Formula & Symmetry & System & Method & Remark & Result & expt. \\
\hline
InSeBr & P6_3mc & - & r2SCAN+D3(BJ) & doubtful: the cell is unstable against strain in DFT & G_VRH 9.23 GPa; Young's modulus (Voigt–Reuss–Hill average) 24.63 GPa; second-order elastic constant C11 61.21 GPa; second-order elastic constant C12 40.91 GPa; second-order elastic constant C13 9.09 GPa; second-order elastic constant C33 23.84 GPa & - \\
BaSnO3 & R-3m & - & SevenNet-0 (machine-learned potential) & - & G_VRH 34.45 GPa; Young's modulus (Voigt–Reuss–Hill average) 91.86 GPa; second-order elastic constant C11 150.5 GPa; second-order elastic constant C12 57.42 GPa; second-order elastic constant C13 51.16 GPa; second-order elastic constant C33 211.6 GPa & BaSnO3 (Pm-3m): shear modulus = 99.9 GPa (polycrystal, 95% dense, ultrasonic pulse-echo), Young's modulus = 244 GPa (powder, ultrasonic pulse-echo) \\
GdRhGa & Cmcm & - & PET-OMat-S (machine-learned potential) & - & G_VRH 43.74 GPa; Young's modulus (Voigt–Reuss–Hill average) 113.1 GPa; relative energy E_rel (reference: P-62m structure) 51.61 meV/atom; Hill-averaged Poisson ratio 0.293; aggregate compressional wave velocity V_P 4.025 km s⁻¹; v_t (polycrystal) 2.179 km s⁻¹ & - \\
Ti4InSnC2 & P-6m2 & - & PET-OMAD-S (machine-learned potential) & - & G_VRH 87.51 GPa; Young's modulus (Voigt–Reuss–Hill average) 214.6 GPa; second-order elastic constant C11 257.0 GPa; second-order elastic constant C12 77.42 GPa; second-order elastic constant C13 68.76 GPa; second-order elastic constant C33 234.5 GPa & - \\
Pb3SnS3Se & R3m & - & PET-OMAD-S (machine-learned potential) & - & G_VRH 24.34 GPa; Young's modulus (Voigt–Reuss–Hill average) 63.27 GPa; second-order elastic constant C11 84.66 GPa; second-order elastic constant C12 28.40 GPa; second-order elastic constant C13 45.12 GPa; second-order elastic constant C33 67.86 GPa & - \\
K2CuAuC4 & P4/mmm & - & DFT-LDA & - & G_VRH 21.33 GPa; Young's modulus (Voigt–Reuss–Hill average) 56.05 GPa; second-order elastic constant C11 39.48 GPa; second-order elastic constant C12 26.97 GPa; second-order elastic constant C13 4.18 GPa & - \\
LaIr3B & Pm-3m & - & PET-OMat-S (machine-learned potential) & - & G_VRH 89.31 GPa; Young's modulus (Voigt–Reuss–Hill average) 233.4 GPa; second-order elastic constant C11 335.9 GPa; second-order elastic constant C12 133.4 GPa; second-order elastic constant C44 82.13 GPa; Hill-averaged Poisson ratio 0.306 & - \\
IrCoNi2Al4 & Amm2 & - & PET-OMat-S (machine-learned potential) & - & G_VRH 79.64 GPa; Young's modulus (Voigt–Reuss–Hill average) 207.5 GPa; Hill-averaged Poisson ratio 0.303; aggregate compressional wave velocity V_P 5.944 km s⁻¹; v_t (polycrystal) 3.162 km s⁻¹; Debye temperature derived from elastic moduli 454.3 K & - \\
Hg2ZnTe3 & I4/mmm & - & MACE-MPA-0 (machine-learned potential) & - & G_VRH 14.54 GPa; Young's modulus (Voigt–Reuss–Hill average) 39.11 GPa; second-order elastic constant C11 64.30 GPa; second-order elastic constant C12 36.05 GPa; second-order elastic constant C13 29.62 GPa; second-order elastic constant C33 59.75 GPa & - \\
Fe7InCN & P4/nmm & - & MACE-MPA-0 (machine-learned potential) & - & G_VRH 89.57 GPa; Young's modulus (Voigt–Reuss–Hill average) 233.0 GPa; highest zone-center phonon frequency of the computed cell 592.1 cm-1; energy difference ΔE with respect to the F-43m ordered configuration -11.59 meV/atom; Hill-averaged Poisson ratio 0.301; aggregate compressional wave velocity V_P 6.319 km s⁻¹ & - \\
Ba3GeO & Pm-3m & on the lattice of Ba3SnO & MACE-MPA-0 (machine-learned potential) & - & G_VRH 17.96 GPa; Young's modulus (Voigt–Reuss–Hill average) 44.71 GPa; second-order elastic constant C11 56.97 GPa; second-order elastic constant C12 15.23 GPa; second-order elastic constant C44 16.25 GPa; Hill-averaged Poisson ratio 0.244 & - \\
Lu2Zr2S7 & Fd-3m & constrained to the La2Zr2S7 lattice & SevenNet-0 (machine-learned potential) & - & G_VRH 19.91 GPa; Young's modulus (Voigt–Reuss–Hill average) 53.42 GPa; second-order elastic constant C11 111.0 GPa; second-order elastic constant C12 28.88 GPa; second-order elastic constant C44 11.70 GPa; Hill-averaged Poisson ratio 0.342 & - \\
Co3Au7 & C2/m & - & EAM (force field) & - & G_VRH 42.43 GPa; Young's modulus (Voigt–Reuss–Hill average) 118.0 GPa; Hill-averaged Poisson ratio 0.390; aggregate compressional wave velocity V_P 3.728 km s⁻¹; v_t (polycrystal) 1.581 km s⁻¹; Debye temperature derived from elastic moduli 214.7 K & - \\
AuSn2Sb3 & Cc & - & PET-OMat-S (machine-learned potential) & - & G_VRH 12.81 GPa; Young's modulus (Voigt–Reuss–Hill average) 34.75 GPa; Hill-averaged Poisson ratio 0.356; aggregate compressional wave velocity V_P 3.020 km s⁻¹; v_t (polycrystal) 1.428 km s⁻¹; Debye temperature derived from elastic moduli 145.9 K & - \\
CrAu5As & P4/mmm & - & PET-OMat-S (machine-learned potential) & not the ground state & G_VRH 18.30 GPa; Young's modulus (Voigt–Reuss–Hill average) 51.89 GPa; second-order elastic constant C11 127.4 GPa; second-order elastic constant C12 90.26 GPa; second-order elastic constant C13 98.31 GPa; second-order elastic constant C33 119.0 GPa & - \\
CaNb2O6 & C2/m & - & DFT (r2SCAN) & - & G_VRH 52.23 GPa; Young's modulus (Voigt–Reuss–Hill average) 134.0 GPa; Hill-averaged Poisson ratio 0.283; aggregate compressional wave velocity V_P 6.337 km s⁻¹; v_t (polycrystal) 3.486 km s⁻¹ & - \\
Rb2H4AsPO8 & C2 & - & MACE-MPA-0 (machine-learned potential) & - & G_VRH 11.12 GPa; Young's modulus (Voigt–Reuss–Hill average) 28.32 GPa; Hill-averaged Poisson ratio 0.273; aggregate compressional wave velocity V_P 3.508 km s⁻¹; v_t (polycrystal) 1.960 km s⁻¹; Debye temperature derived from elastic moduli 265.4 K & - \\
Sr2CaAl7 & P-4m2 & - & MACE-MPA-0 (machine-learned potential) & - & G_VRH 22.82 GPa; Young's modulus (Voigt–Reuss–Hill average) 58.27 GPa; second-order elastic constant C11 63.70 GPa; second-order elastic constant C12 32.27 GPa; second-order elastic constant C13 30.37 GPa; second-order elastic constant C33 78.91 GPa & - \\
InGeP & P3m1 & - & PET-OMAD-S (machine-learned potential) & - & G_VRH 23.91 GPa; Young's modulus (Voigt–Reuss–Hill average) 62.08 GPa; relative energy E_rel (reference: P63mc structure) -28.22 meV/atom; Hill-averaged Poisson ratio 0.298; aggregate compressional wave velocity V_P 3.785 km s⁻¹; v_t (polycrystal) 2.030 km s⁻¹ & - \\
Cu2CoSiSe4 & Pmn21 & - & MACE-MPA-0 (machine-learned potential) & not the ground state & G_VRH 22.16 GPa; Young's modulus (Voigt–Reuss–Hill average) 59.42 GPa; Hill-averaged Poisson ratio 0.341; aggregate compressional wave velocity V_P 4.199 km s⁻¹; v_t (polycrystal) 2.065 km s⁻¹; Debye temperature derived from elastic moduli 249.6 K & - \\
Fe3InCd2 & P4/mmm & - & SevenNet-l3i5 (machine-learned potential) & - & G_VRH 43.61 GPa; Young's modulus (Voigt–Reuss–Hill average) 118.2 GPa; second-order elastic constant C11 185.9 GPa; second-order elastic constant C12 101.0 GPa; second-order elastic constant C13 121.3 GPa; second-order elastic constant C33 164.3 GPa & - \\
InGaMgSe4 & R3m & - & SevenNet-l3i5 (machine-learned potential) & - & G_VRH 9.89 GPa; Young's modulus (Voigt–Reuss–Hill average) 26.09 GPa; second-order elastic constant C11 57.91 GPa; second-order elastic constant C12 28.99 GPa; second-order elastic constant C13 11.04 GPa; second-order elastic constant C33 25.17 GPa & - \\
Ag8Pb & I4/mmm & - & PET-OMat-S (machine-learned potential) & - & G_VRH 16.78 GPa; Young's modulus (Voigt–Reuss–Hill average) 46.84 GPa; second-order elastic constant C11 99.16 GPa; second-order elastic constant C12 52.36 GPa; second-order elastic constant C13 70.82 GPa; second-order elastic constant C33 90.05 GPa & - \\
LaGa6Al & P4/mmm & - & PET-OMat-S (machine-learned potential) & - & G_VRH 13.96 GPa; Young's modulus (Voigt–Reuss–Hill average) 38.86 GPa; second-order elastic constant C11 70.10 GPa; second-order elastic constant C12 68.13 GPa; second-order elastic constant C13 37.51 GPa; second-order elastic constant C33 110.2 GPa & - \\